DFT results

orthorhombic AuAgNa<sub>2</sub>Te<sub>2</sub> (#40) was studied in DFT (PBEsol), where its volume equals 25.9 Å³/atom.

Within r2SCAN meta-GGA, triclinic Li<sub>2</sub>Pt<sub>2</sub>La<sub>4</sub>In<sub>7</sub>Mg (#1) (biaxial ε<sub>∥</sub> = -0.5%, (001) plane) is found to have a volume of 24.0 Å³/atom.

tetragonal InCuBr<sub>4</sub> (#82) was studied in PET-MAD-S 1.6 (machine-learned potential), where its volume equals 31.5 Å³/atom.

tetragonal AgSbS<sub>2</sub> (#99) was studied in PBEsol+D3(BJ), where its volume equals 20.2 Å³/atom. When AgSbS2 (C2/c) is measured, the volume is 23.17 Å³/atom (diffraction).